Simulation summary

Task: estimate the MACE-MPA-0 (machine-learned potential) result for TaPt2 (No. 71) (at 12 GPa).
Answer: volume 15.6 Å³ per atom
Measurements on TaPt2 (Cmcm) at ambient pressure find a volume of 15.90 Å³/atom (diffraction).